Simulation summary

Task: estimate the GGA-PBEsol result for a 2D form of MoSSe.
Answer: formation enthalpy -0.84 eV per atom

Task: estimate the GGA-PBE result for BiRuO3 in R3c (+1.6% biaxial strain in the (0001) plane, other dimensions held).
Answer: DOS within ~0.2 eV of EF 0.744 states/eV per atom, strain energy 7.989 meV/atom and average in-plane normal stress (+ tensile, − compressive) 6.612 GPa

Task: estimate the PBE0@PBE result for BiGeS7Sb3 in P3m1, no. 156 (at 0.5 GPa).
Answer: calculated direct gap Eg,dir 1.317 eV

Task: estimate the HSE06@PBE result for Rb2HgF4 in I4/mmm (at 1 GPa).
Answer: calculated direct gap Eg,dir 5.315 eV

Task: estimate the GGA-PBE result for Nb5N6 in P63/mcm.
Answer: volume 11.2 Å³ per atom
In the lab, Nb5N6 (P63/mcm) shows a volume of 11.02 Å³/atom (diffraction).

Task: estimate the MACE-MPA-0 (machine-learned potential) result for Al3PAs2 in P3m1 (-2% uniaxial strain along [11-20]).
Answer: strain energy 2.906 meV/atom and uniaxial stress (+ tensile, − compressive) -2.061 GPa

Q: What does GGA-PBEsol give for Au3Co2Fe2 in I4mm, no. 107?
A: The total magnetic moment per atom is 1.34 μB/atom.

Q: What does PW91 give for chalcopyrite AlCuS2 in I-42d, no. 122?
A: The volume is 19.1 Å³ per atom.
Experimentally, it has a volume of 18.57 Å³/atom (diffraction).

Task: estimate the HSE06@PBE result for Ge2SSnTe2 in Cm, no. 8 (+2% uniaxial strain along [010], other dimensions held).
Answer: calculated direct gap Eg,dir 0.963 eV

Task: estimate the PW91 result for SiTi in Fm-3m, no. 225 (remark: without LO-TO splitting).
Answer: maximum zone-center phonon frequency (no LO-TO splitting) 387 1/cm

Q: What does GGA-PBE give for ZrNbTi2O8 in C222 (+2.4% biaxial strain in the (010) plane, other dimensions held)?
A: The total magnetic moment per atom is 0.06 μB/atom.

Q: What does MACE-MPA-0 (machine-learned potential) give for BiKO2 in R-3m, no. 166?
A: The compression modulus is 67 GPa.

Q: What does MACE-MPA-0 (machine-learned potential) give for MnFe2Pt3Ni6 in Pmm2 (+3.6% biaxial strain in the (100) plane)?
A: The strain energy is 23.34 meV/atom and the average in-plane normal stress (+ tensile, − compressive) is 7.559 GPa.

Task: estimate the r²SCAN+SOC result for double perovskite LiO6ReSr2 in Fm-3m, no. 225 (+3% uniaxial strain along [111]).
Answer: directionally averaged hole effective mass (harmonic mean) 1.748 mₑ, strain energy 5.762 meV/atom and uniaxial stress (+ tensile, − compressive) 4.992 GPa

Q: What does GGA-PBE give for AsFeMn in P-62m, no. 189 (+1.5% biaxial strain in the (10-10) plane) (remark: doubtful: the result may have an error that comes from the set-up or the analysis)?
A: The mean nearest-neighbor separation is 2.431 Å.

Q: What does rVV10 give for BrPTi in P-6m2, no. 187 (-0.75% biaxial strain in the (0001) plane)?
A: The unit-cell edge length a is 3.657 Å, the cell parameter along the c axis is 12.02 Å, the density is 3.788 g cm⁻³, the mean nearest-neighbor separation is 2.532 Å, the minimum distance from Br to its nearest neighbors is 2.690 Å and the maximum distance from Br to its first-shell neighbors is 2.690 Å.